Calculated properties

BN [P-6m2]
functional: r2SCAN+rVV10
theoretical smallest direct gap: 5.097 eV
expt.: BN (hexagonal (layered), P63/mmc): smallest direct gap = 6.42 eV (film, 300 K, photocurrent excitation spectroscopy)

orthorhombic OsB2 [Pmmn], (010) biaxial strain, ε = +2.4%
functional: PBEsol
theoretical band gap: 0.00 eV
expt.: unstrained OsB2 (orthorhombic, Pmmn): band gap = 0 eV (metallic, no gap)

ordered In0.5Sc0.5N [P3m1]
functional: PET-OMAD-S (machine-learned potential)
shear modulus (Hill average): 46.85 GPa
Young's modulus (Hill average): 126.4 GPa
elastic constant C11: 219.1 GPa
elastic constant C12: 120.9 GPa
elastic constant C13: 101.5 GPa
elastic constant C33: 180.6 GPa

Al [Fm-3m]
functional: PW91
density of states within about 0.2 eV of the Fermi level: 0.390 states/eV per atom
mean Fermi velocity: 15.03 10⁵ m/s

tetragonal CsO2
functional: r2SCAN
density of states within about 0.2 eV of the Fermi level: 2.176 states/eV per atom
mean Fermi velocity: 0.905 10⁵ m/s
Drude plasma energy (mean over directions): 1.761 eV
Drude plasma energy (in the basal plane): 1.343 eV
Drude plasma energy (along c): 2.385 eV
resistivity times mean free path, ρλ (mean over directions): 14.63 10⁻¹⁶ Ω m²

Ruddlesden-Popper Sr2TiO4, uniaxial strain ε = -1.5% along [001]
functional: rigid-ion Morse (force field)
energy relative to the unstrained cell: 1.474 meV/atom
uniaxial stress, positive in tension: -2.300 GPa

wurtzite AlN, (0001) biaxial strain, ε = +1%
functional: PBEsol
volume: 10.6 Å³/atom
expt.: unstrained AlN (P63mc): volume = 10.43 Å³/atom (diffraction)

AlB2-type NbB2
functional: PBE
resistivity times mean free path, ρλ (in the basal plane): 6.201 10⁻¹⁶ Ω m²
resistivity times mean free path, ρλ (along c): 6.028 10⁻¹⁶ Ω m²

cubic perovskite CsCdF3 [Pm-3m]
functional: GW (G0W0 from PBE)
theoretical band gap: 6.07 eV

fluorite-type SrCl2, at 1.5 gigapascals
functional: PET-OMat-S (machine-learned potential)
mean lattice thermal conductivity at 300 K: 2.953 W/(m K)
mean lattice thermal conductivity at 300 K with a single isotope of each element: 2.975 W/(m K)
expt.: SrCl2 (Fm-3m) at ambient pressure: thermal conductivity = 2.2074 W/(m K) (ceramic, 299.01 K, hot pressed with 3 vol% TiO2, corrected for TiO2 and radiation, radial heat flow)

InAl2P2As [I-4m2]
functional: LDA
remark: doubtful
mean electron mass: 0.33 m_e

InAlP2 [P3m1]
functional: HSE06@PBE
theoretical smallest direct gap: 2.398 eV
expt.: In0.5Al0.5P (zincblende random alloy, F-43m): smallest direct gap = 2.6 eV (film, low-temperature optical absorption)